DFT results

At the PBEsol level, a neutral S vacancy (3-fold site) in WS3 (space group Imma) (32-atom cell, S-rich) shows a formation energy E_f of 1.98 eV.
At the LDA level, V_N⁰ (next to 3 Ta and 3 W) in W2TaN3 (space group #187) (24-atom simulation cell) shows a density of states within about 0.4 eV of the Fermi energy of 0.394 states/eV per atom.
According to PBE0+D3(BJ)-ATM, wurtzite GaSb(11-20) surface (space group #186) (12.8 Å thick film) has a calculated Eg (direct) of 2.254 eV. Measurements on GaSb (P63mc) find a band gap of 0.84 eV (nanostructure, monochromated valence EELS onset).
At the PBEsol level, the (0001) surface of Na (space group P63/mmc) (6.2 Å film) shows an E_surf of 0.21 J/m². In the lab, Na (bcc, Im-3m) shows a mean surface energy of 0.273 J/m² (polycrystal, ultrasonic measurement).
At the SevenNet-0+D3(BJ) (machine-learned potential) level, Cl_Se (site 4 of 4) in ZrHf2S2Se4 (space group #8) (substituted fraction x = 1/12) shows an energy of substitution of -0.95 eV.
At the HSE06@PBE level, TaAlO4 (space group #109) shows a calculated largest gap near EF of 4.597 eV and a calculated HOMO-LUMO gap of 4.597 eV.
According to PBE, the (010) surface of ScInN2 (space group Pmmn) (4.6 Å film) has an E_vac − E_CBM of 2.83 eV.
According to LDA, an atomically thin sheet of ordered Hf0.5Ti0.5SSe (space group #6) (layer count 3) has a work function Φ of 5.70 eV.
At the optB88-vdW level, Mo2WSi6(001) surface (space group #21) (13.2 Å thick film) shows a calculated bandgap of 0.00 eV.
According to LDA, Nb_Zr (next to 6 Te) in ordered ZrSe0.5Te1.5 (space group #156) (25% Nb substitution) has a density of states within about 0.4 eV of the Fermi energy of 0.608 states/eV per atom.
At the PBEsol level, a (100) film of TiNbO4 (about 13 Å thick ({110} on the underlying tetragonal axes), with S for the outermost O) shows a work function Φ of 5.42 eV.
According to PBEsol, Ta2HfO6(11-20) surface (space group #164) (5.4 Å thick film) has an E_surf of 1.53 J/m².
At the PBE level, S_C in AlTiC2 (space group #166) (substituted fraction x = 1/14) shows an energy of substitution of -2.08 eV.
According to WC, SrBaS3 (space group #109) (remark: doubtful: it includes the strain energy of another functional's geometry) has an E_form of -1.67 eV/atom.
At the PET-OMAD-S (machine-learned potential) level, PdAuAl4 (space group R-3m) shows an E_form of -0.53 eV/atom.
According to PBEsol, AlScIn2As4 (space group #156) has an atomic volume of 26.7 Å^3/atom.
At the HSE06@PBE level, hexagonal Y2O3(11-20) surface (space group #164) (11.0 Å thick film) shows an E_vac − E_CBM of 1.31 eV. In experiments on Y2O3 (Ia-3), the electron affinity is 1.84 eV.
According to PBEsol, ordered Hf0.5Ti0.5O2 (space group #109) has a total (electronic + ionic) dielectric constant of 142.0. In experiments on Hf0.5Ti0.5O2 (Pbcn), the static permittivity is 33.3 (ceramic, quenched (high) form).
At the PBEsol level, Ag substituting for Zn in Cd2ZnTe3 (space group Cm) (1 in 5) shows a unit-cell edge length a of 7.765 Å, a unit-cell parameter b of 13.45 Å, a cell parameter along the c axis of 4.494 Å, an average distance from the dopant site to its 4 nearest neighbors of 2.725 Å and a relative change in volume per atom of 0.324 %.
According to HSE06@PBE, S_Se⁰ in SnZrS3Se (space group #156) (24-atom simulation cell) has a calculated largest gap near EF of 1.408 eV and a calculated HOMO-LUMO gap of 1.408 eV.
At the LDA level, ordered GeS0.75Se1.25(100) surface (space group #5) (5.1 Å thick film) shows an E_vac − E_CBM of 4.80 eV.
According to PBEsol+D3(BJ), the (100) surface of θ-Al2Cu (space group I4/mcm) (12.0 Å film) (remark: doubtful: it includes the strain energy of another functional's geometry) has an E_surf of 2.11 J/m².
According to r²SCAN, Bi2SnInAu2(11-20) surface (space group #160) (9.4 Å thick film) has a density of states within about 0.2 eV of the Fermi energy of 0.491 states/eV per atom.
At the SevenNet-0+D3(BJ) (machine-learned potential) level, CuPt-ordered GaP0.5As0.5(11-20) surface (space group #160) (9.7 Å thick film) shows an E_surf of 0.90 J/m².